U3ScSb5 (P63/mcm): theory against experiment

Volume: calculated: r2SCAN+rVV10 25.95 Å³/atom | expt.: 25.30 Å³/atom (293 K, diffraction)